Computed values

crystal	space group	theory	cell volume per atom [Å^3/atom]	measured
TmCuB5O10	Ibam	r²SCAN+U	9.7	TmCuB5O10 (Iba2): volume = 9.78 Å³/atom (diffraction)
Cu₃Ag	P4/mmm	r2SCAN	12.9	-
Tc₂P₃	C2/m	r2SCAN	14.3	-
YAgIn	P6₃/mmc	r2SCAN	23.5	-